Crystal  Symmetry  Case  Functional  Remark  Result  measured
Ba2ZnAl7  P-4m2, tetragonal  -  SevenNet-0 (machine-learned potential)  -  volume 23.7 Å³ per atom  -
Ge2BiAsSe5  Cm, monoclinic  -  r²SCAN  -  lowest zone-center optical phonon frequency (negative if imaginary) -96.20 1/cm  -
Hf2Cu3Ga  R-3m, rhombohedral  -  PET-OMat-S (machine-learned potential)  -  volume 15.3 Å³ per atom  -
HfZrSnC  P-6m2, hexagonal  -  HSE06  -  E_f -0.90 eV per atom  -
K2ThI5Br  Cm, monoclinic  -  r2SCAN+D3(BJ)  -  computed electronic band gap 3.64 eV  -
Ca2Sn3PbTe6  C2, monoclinic  -  evGW@r2SCAN  -  computed electronic band gap 1.00 eV  -
K3Lu3SeS5  P31m, trigonal  -  CAM-B3LYP  -  Voigt–Reuss–Hill shear modulus 28.16 GPa; aggregate Young's modulus Y (VRH) 70.11 GPa; maximum zone-centre vibrational frequency of the computational cell 277.5 1/cm; mixing energy relative to KLuSe2 and KLuS2 in the P-3m1 structure 3.319 meV atom⁻¹; Poisson's ratio from the Hill-averaged bulk and shear moduli 0.245; longitudinal acoustic velocity (polycrystalline average) 4.222 km s⁻¹  -
ZrGeO4  I41/a  -  HSE06@PBE  -  computed electronic band gap 5.96 eV  -
Zr2AuC  R-3m, rhombohedral  -  WC  doubtful: it includes the strain energy of another functional's geometry  E_f -0.75 eV per atom  -
Sc3Sn  P63/mmc  -  HSE06  doubtful: the k-mesh, or the interpolation on it, may be too coarse  density of electronic states g(E) within roughly 0.2 eV on either side of the Fermi level 1.180 states/eV per atom  -
beta′-MoO3  -  +6.75% shear deformation between [010] and [001]  PBE0+SOC  -  computed smallest valence-to-conduction band gap at the same k-point 3.641 eV  MoO3 (orthorhombic alpha-MoO3, Pnma): smallest direct gap 3.2 eV (nanostructure, diffuse reflectance spectroscopy)
monoclinic WO3  P21/c, monoclinic  -  r2SCAN0+SOC  doubtful: this method may have relaxed the cell to another structure than the given one  computed electronic band gap 3.89 eV  band gap 2.6 eV (bulk)
SiC  Imm2, orthorhombic  at a pressure of 2 GPa  B3LYP  -  computed electronic band gap 1.78 eV  SiC (4H, P63mc) at ambient pressure: band gap 3.27 eV (indirect)
CaLa2Se3  P-3m1, trigonal  -  PBEsol  -  bulk modulus 66 GPa  -
CuPdAs  P4/nmm  -  PET-MAD-S 1.6 (machine-learned potential)  -  lowest zone-center optical phonon frequency (negative if imaginary) 61.23 1/cm  -
InSn3C3N  Pm, monoclinic  -  LDA  -  effective mass of electrons 0.14 m_e  -